DFT results

| Compound | Symmetry | Case | Theory | Remark | Result | experiment |
|---|---|---|---|---|---|---|
| Mg2FeCo3 | R-3m | Ni substituting for Co, 1 in 12 | MACE-MPA-0 (machine-learned potential) | - | substitution energy -0.2 eV | - |
| Ta3Ag | Pm-3n | - | PET-OMAD-S (machine-learned potential) | - | formation energy from the elements 0.2 eV/atom | - |
| SrCa5Se6 | C2/m | As substituting for Se (site 1 of 2), 1 in 18 | HLE17 | - | theoretical largest E$_g$ near the Fermi energy 1.646 eV; theoretical energy gap between occupied and unoccupied states 0.538 eV | - |
| tetragonal YMnGe | P4/nmm, tetragonal | - | r²SCAN | doubtful | formation energy from the elements -0.7 eV/atom | - |
| r-BN | R3m | neutral H interstitial, 50-atom cell, B-rich | rVV10 | - | defect formation energy 3.2 eV | - |
| ZrRu17 | C2/m | middle pair | HSE | - | N(E) within ~0.4 eV of E$_F$ 0.669 states/eV per atom | - |
| triclinic Sc$_3$Ir$_6$Al$_2$Ga$_{19}$ | P1, triclinic | far pair | r2SCAN+SOC | - | N(E) within ~0.4 eV of E$_F$ 0.390 states/eV per atom | - |
| tetragonal Cr$_4$Al$_{13}$Si$_4$ | I$\bar{4}$m2, tetragonal | As atom occupying a Si lattice site, 1 in 8 | MACE-MPA-0 (machine-learned potential) | - | substitution energy 0.2 eV | - |
| Sr2PtNi3Ge4 | P-4m2 | neutral Sr interstitial, 30-atom cell, from the pure elements | GGA-PBEsol | doubtful | defect formation energy 3.7 eV | - |
| tetragonal Sr$_2$MgAu | P4/mmm, tetragonal | - | LDA | - | N(E) within ~0.2 eV of E$_F$ 0.781 states/eV per atom | - |
| cubic BaMoO$_3$ | - | - | r2SCAN+SOC | - | N(E) within ~0.4 eV of E$_F$ 0.405 states/eV per atom | - |
| monoclinic Sc$_6$Se$_5$S(010) slab | C2/m, monoclinic | 11.4 Å film | r2SCAN+D3(BJ) | - | γ$_{surf}$ 1.1 J/m2 | - |
| cubic V$_3$Ni | Pm$\bar{3}$n, cubic | In atom occupying a Ni lattice site, 1 in 8 | r2SCAN+rVV10 | - | N(E) within ~0.4 eV of E$_F$ 1.260 states/eV per atom | - |
| orthorhombic MgPtPd$_4$(100) slab | Cmmm, orthorhombic | 5.9 Å film | HSE | doubtful: it includes the strain energy of another functional's geometry | γ$_{surf}$ 1.6 J/m2 | - |
| tetragonal Np$_2$Se$_5$ | P4$_2$/nmc, tetragonal | - | GGA-PBEsol | - | a 5.396 Å; unit-cell parameter c 10.31 Å; density 9.608 g cm⁻³; mean NN distance 2.735 Å; shortest interatomic distance 2.622 Å | a = 5.449, c = 10.643 Å (100 K, diffraction) |
| 1T-TiS2 | P-3m1 | Cd substituting for Ti, 1 in 9 | rVV10 | - | substitution energy 4.8 eV | - |
| rhombohedral Mn$_2$Pd$_4$SnSb | R$\bar{3}$m, rhombohedral | Pb atom occupying a Sb lattice site, 1 in 4 | r²SCAN | - | N(E) within ~0.4 eV of E$_F$ 0.394 states/eV per atom; spin polarization around the Fermi energy -6.82 %; total spin moment m$_s$ of the cell 35.56 Bohr magnetons; largest local spin magnetic moment μ$_{spin}$ 4.324 Bohr magnetons | - |
| orthorhombic Zr$_2$Ni$_3$ | Cmce, orthorhombic | - | HSE | - | N(E) within ~0.4 eV of E$_F$ 0.731 states/eV per atom | - |
| tetragonal Ba$_2$CaAu | P4/mmm, tetragonal | neutral Ca interstitial, 32-atom cell | r²SCAN | - | maximum atomic displacement in the host lattice 2.658 Å | - |
| hexagonal ZrNiGe(11$\bar{2}$0) slab | P6$_3$mc, hexagonal | 6.1 Å film | TASK | - | workfunction 3.9 eV | - |
| tetragonal Sc$_2$ZrGa$_2$ | P4/mbm, tetragonal | - | r2SCAN+SOC | - | N(E) within ~0.2 eV of E$_F$ 1.141 states/eV per atom | - |
| B20 CoSi | P213 | Be substituting for Si, 12.5% Be | SOGGA | doubtful: the moment doesn't fit the electron count, so bands are partly filled on this k-mesh | total spin moment m$_s$ of the cell 1.693 Bohr magnetons; largest local spin magnetic moment μ$_{spin}$ 0.246 Bohr magnetons | - |
| YSc2Sb3 | - | (100) film, about 8 Å thick ({110} on the underlying cubic axes), with Lu for the outermost Y | HISS | - | workfunction 4.2 eV | - |
| rhombohedral Yb$_2$Pd$_3$Ir | R$\bar{3}$m, rhombohedral | - | GGA-PBEsol | doubtful: two programs disagree under PBEsol | N(E) within ~0.4 eV of E$_F$ 5.196 states/eV per atom; formation energy referenced to the Fd$\bar{3}$m phases of YbIr$_2$ and YbPd$_2$ 49.62 meV per atom | - |